Simulation summary

At the DFT-PBEsol level, Li2ZnGeSe4 [I-4] shows a V/N of 23.0 Å3/atom. When Li2ZnGeSe4 (Pc) is measured, the volume is 23.15 Å³/atom (296 K, diffraction).

At the DFT-r2SCAN level, LaCoN₂ [#122] shows a V/N of 13.2 Å3/atom.

At the DFT-r2SCAN level, PaOs₂ [#36] shows a V/N of 17.9 Å3/atom.

At the DFT-r2SCAN level, CaAlSiH [P3m1] shows a V/N of 17.4 Å3/atom.

At the r²SCAN+rVV10 level, Ba₂ZnBi₂ [#72] shows a V/N of 37.2 Å3/atom. As measured, Ba2ZnBi2 (Ibam) has a volume of 36.96 Å³/atom (200 K, diffraction).

At the DFT-r2SCAN level, CaScHf₂Ni₂CuSn₂Sb₂ [#160] shows a V/N of 21.3 Å3/atom.

At the r²SCAN+rVV10 level, K10Sn(PO4)4 [P1] shows a V/N of 16.6 Å3/atom.

According to r²SCAN+rVV10, Ca₂Sn₃O₈ [#166] has a V/N of 13.8 Å3/atom.

At the DFT-r2SCAN level, Ca₆FeN₅ [#5] shows a V/N of 16.6 Å3/atom.

According to DFT-r2SCAN, Na₄Ba₄CaCd₃Ga₄Se₁₆ [#82] has a V/N of 28.2 Å3/atom.

At the DFT-r2SCAN level, TaNb [#221] shows a V/N of 18.0 Å3/atom.

At the DFT-r2SCAN level, Pd₁₇Ga₅Th₁₀O₁₈ [#139] shows a V/N of 15.2 Å3/atom.

At the DFT-HSE06 level, Th₄TiGe₄MoN₁₄ [#1] shows a V/N of 14.2 Å3/atom.

At the DFT-r2SCAN level, Sr4PtAs2 [I-42d] shows a V/N of 29.6 Å3/atom.

At the DFT-r2SCAN level, SrFe₂O₄ [#14] shows a V/N of 14.0 Å3/atom. In experiments on SrFe2O4 (P21/c), the volume is 14.32 Å³/atom (diffraction).

According to DFT-r2SCAN, Mn5Si3-type Y₅Si₃ has a V/N of 24.8 Å3/atom.